First-principles data

AlCl₃ in #12 was studied in MACE-MPA-0 (a learned potential that was trained on PBE), at its own relaxed structure and not DFT's, where its formation energy from the elements equals -1.50 eV atom⁻¹. When it is measured, the formation enthalpy is -704.2 kJ/mol (298.15 K). Mn₃O₄ in #141 was studied in vdW-DF-cx (remark: without LO-TO splitting), where its maximum zone-center phonon frequency (no LO-TO splitting) equals 594 cm^-1. In experiments on it, the highest zone-centre phonon is 660 cm⁻¹ (tetragonal spinel, single crystal, 300 K, Raman scattering). Within HSE, PdH in Fm-3m is found to have a volume per atom of 8.6 Å^3/atom. In experiments on PdH (Fm-3m), the volume is 8.52 Å³/atom (diffraction). Within r2SCAN, harmonic, antifluorite Mg₂Si is found to have a highest Γ-point phonon frequency including LO-TO splitting of 354 cm^-1. Experiment gives it a zone-centre LO phonon of 350 cm⁻¹ (300 K, free-carrier Drude term subtracted, dispersive Fourier reflection spectroscopy). Fe₃Al₂Si₄ in #63 was studied in B3LYP, where its spin moment of iron equals 0.15 Bohr magnetons. Cr₅Ge₃ in #140 was studied in BLYP (remark: in its own antiferromagnetic order), where its magnetic moment per atom equals 0.00 μ_B/atom. marcasite-type OsSb₂ (using the r²SCAN-relaxed structure) was studied in QSGW, where its theoretical direct band gap equals 1.18 eV. Within vdW-DF3-opt2, K2NiF4-type Sr₂RuO₄ is found to have a unit-cell edge length a of 3.853 Å and a length of lattice vector c of 12.777 Å. In the lab, it shows a = 3.87, c = 12.74 Å (K2NiF4 type).